DFT results

Q: What does r²SCAN+D3(BJ) give for GeSnS$_3$Se (#6)?
A: The V/N is 22 Å3/atom.

Q: What does PBEsol give for Be$_2$K$_2$PAs (#187)?
A: The θ$_D$ from elastic constants is 428.5 K.

Task: estimate the AM05 result for GaSb$_4$P$_2$As$_3$ (#119).
Answer: V/N 27 Å3/atom

Task: estimate the HSE06 result for SrCaCo4Ge4 (Cmmm).
Answer: lowest zone-center optical phonon frequency (negative if imaginary) 118.4 cm⁻¹

Q: What does HSE06 give for CaAuAs (P-6m2) (+1.5% uniaxial strain along [1-100])?
A: The lowest zone-center optical phonon frequency (negative if imaginary) is 44.89 cm⁻¹.

Task: estimate the r2SCAN result for TiSi3C4 (Cm).
Answer: effective mass of electrons 0.57 m_0

Task: estimate the LAK result for SnZn$_2$SrSi (#107) (remark: doubtful: it includes the strain energy of another functional's geometry).
Answer: ΔE$_f$ -0.2 eV atom⁻¹

Task: estimate the HSE06+D3(BJ) result for lutetium sulfide (Lu$_2$S$_3$) (#62) (on the lattice of Sb2S3) (remark: without LO-TO splitting).
Answer: top zone-centre optical mode 312 cm⁻¹
Experimentally, Lu2S3 (R-3c) has a highest zone-centre phonon of 312 cm⁻¹ (doped, highest Raman peak).

Q: What does PET-MAD-S 1.6 (machine-learned potential) give for SrNa6F8 (R-3)?
A: The V/N is 14 Å3/atom.

Task: estimate the HISS result for SmSb2O4Br (P4/mmm).
Answer: largest atomic spin magnetic moment 4.948 Bohr magnetons

Task: estimate the PBEsol result for NiMoSi$_2$ (#129).
Answer: incompressibility 209 GPa

Task: estimate the PBEsol+SOC result for SnFeMn$_2$ (#123).
Answer: calculated band-gap energy 0.0 eV

Task: estimate the r²SCAN+rVV10 result for Zr$_3$MoSTe$_7$ (#156).
Answer: ΔE$_f$ -0.9 eV atom⁻¹

Q: What does HSEsol give for AlCuPdIr (#216)?
A: The N(E) within ~0.2 eV of E$_F$ is 0.272 states/eV per atom and the average Fermi velocity is 7.384 10⁵ m/s.

Task: estimate the r2SCAN result for Au$_2$Te$_2$S (#12).
Answer: ρ 7.946 g cm⁻³, average nearest-neighbour interatomic distance 2.524 Å, cell length a 15.20 Å, cell length b 3.997 Å, unit-cell edge length c 9.649 Å and β (conventional cell) 103.8 deg

Q: What does HISS give for Pt3Pd5 (R-3m)?
A: The V/N is 15 Å3/atom.